Computed values

Ga7P3As4 (R3m) by GGA-PBEsol -> volume 21.5 Å³/atom
InAl4As4Sb (R3m), +1% biaxial strain in the (0001) plane by MACE-MPA-0 (machine-learned potential) -> volume 26.0 Å³/atom
Al5Pt2Ta (I4/mmm) by HISS -> volume 15.2 Å³/atom
C6H5FN2 (P-1), pressurized to 1.5 GPa by r2SCAN+D4 -> volume 9.2 Å³/atom
Y6Mg2N (Fm-3m) by GGA-PBEsol -> volume 25.8 Å³/atom
AlIr2Ti (Fm-3m) by TM -> volume 14.2 Å³/atom
NiAu5P (P4/mmm) by DFT-LDA -> volume 16.2 Å³/atom
In2Al3P2Sb3 (R3m) by r²SCAN -> volume 27.8 Å³/atom
Y3P2 (R-3m) by r²SCAN -> volume 26.4 Å³/atom
C5FeO5 (C2/c), pressurized to 6 GPa by MACE-MPA-0+D3(BJ) (machine-learned potential) (remark: doubtful: it relaxed to a cell whose proportions differ from the given one's by over 8%) -> volume 12.4 Å³/atom; vs observed: C5FeO5 (C2/c) at ambient pressure: volume = 16.01 Å³/atom (diffraction)
Sn2Al5 (C2/m) by PET-OMAD-S (machine-learned potential) -> volume 19.8 Å³/atom
Ti3Ni2Cu2Al (Pmm2) by GGA-PBEsol -> volume 13.3 Å³/atom